DFT-r2SCAN predicts that YHfNO2 in I212121 has a theoretical band-gap energy of 2.92 eV. mBJ predicts that ordered Cd0.25Mg0.75Te in Pmm2 has a theoretical band-gap energy of 2.82 eV. Experiment gives Cd0.25Mg0.75Te (alloy, F-43m) a band gap of 2.8 eV (film). evGW@r²SCAN predicts that CsAuHgS2 in Cmme has a theoretical band-gap energy of 3.01 eV. DFT-HSE06 gives TiV2Ga3 in Cmmm a theoretical band-gap energy of 0.00 eV. HSE06+D3(BJ) predicts that ordered PtSe1.75Te0.25 in P3m1 has a theoretical band-gap energy of 0.00 eV. r²SCAN+rVV10 gives MoSn3S6Se2 in Pm a theoretical band-gap energy of 0.00 eV. DFT-PBEsol gives beta-MoSi2 (+1.6% biaxial strain in the (10-10) plane) (remark: doubtful: the gap is so narrow that the bands may be crossed or inverted) a theoretical band-gap energy of 0.05 eV. DFT-HSE06 gives WOs2Ga in P4/mmm a theoretical band-gap energy of 0.00 eV. WC predicts that Sc4Fe in I4/m has a theoretical band-gap energy of 0.00 eV. DD-RSH-CAM gives Si6H16O4P2 in P-1 a theoretical band-gap energy of 5.96 eV. DFT-HSE06 predicts that CaSn2O5 in C2/c has a theoretical band-gap energy of 3.31 eV. WC predicts that Ag2InSeS2 in Cc (+2% biaxial strain in the (001) plane) has a theoretical band-gap energy of 0.00 eV. HSEsol gives ordered Al4.5Ga1.5N in P-3m1 a theoretical band-gap energy of 0.00 eV. SCAN gives NiSeTe in P213 (at 2.5 GPa) a theoretical band-gap energy of 0.00 eV. DFT (LDA) gives PH3 in Ama2 (remark: doubtful: it relaxed to a cell whose proportions differ from the given one's by over 8%) a theoretical band-gap energy of 2.96 eV. DFT-HSE06 predicts that ordered In0.5Al0.5Sb in P3m1 has a theoretical band-gap energy of 1.08 eV. DFT-r2SCAN gives Ru5Co2Ni in R-3m a theoretical band-gap energy of 0.00 eV. RS-DDH predicts that Ba5Sb2OSe in P4/mmm has a theoretical band-gap energy of 1.10 eV. DFT-HSE06 gives Ba2PtCu in Amm2 a theoretical band-gap energy of 0.00 eV. DFT-PBEsol gives Ta4CoFe3 in I4/mmm a theoretical band-gap energy of 0.00 eV. DFT-HSE06 gives Ni3Sb in P63/mmc (at 15 GPa) a theoretical band-gap energy of 0.00 eV. DFT-HSE06 gives Ir2CoNiAl4 in P4/mmm a theoretical band-gap energy of 0.00 eV. DFT-HSE06 predicts that K2SrBe2F8 in R-3m has a theoretical band-gap energy of 9.49 eV. DFT-HSE06 predicts that MgPb4SSe4 in I4/m (+0.5% biaxial strain in the (001) plane) has a theoretical band-gap energy of 1.36 eV. DFT-HSE06 predicts that BaMgAgGa in R3m (+3.6% uniaxial strain along [0001], other dimensions held) has a theoretical band-gap energy of 0.00 eV. DFT (LDA) gives K2PbCd2Te4 in C2/m (+2% uniaxial strain along [100], other dimensions held) a theoretical band-gap energy of 0.96 eV. DFT (LDA) gives HfPt2 in I4/mmm a theoretical band-gap energy of 0.00 eV. DFT-HSE06 gives ordered Hf0.5Ti0.5ZrNiSi3 in Cm a theoretical band-gap energy of 0.00 eV. PBEsol+DMFT predicts that La2NiCuSi4 in Amm2 (-2.4% biaxial strain in the (001) plane) has a theoretical band-gap energy of 0.00 eV. PBEsol+SOC gives Cr2BiTe6 in P-31m (spins ferromagnetic) a theoretical band-gap energy of 0.00 eV. r²SCAN0 predicts that Ba2Zn2PBiO in Cm has a theoretical band-gap energy of 1.65 eV. HSEsol gives beta-CuCNS in R3m (-3% biaxial strain in the (10-10) plane, other dimensions held) a theoretical band-gap energy of 3.25 eV. Measurements on CuCNS (β, R3m) find an optical gap of 3.6 eV (p-type, absorption edge at 345 nm, diffuse reflectance).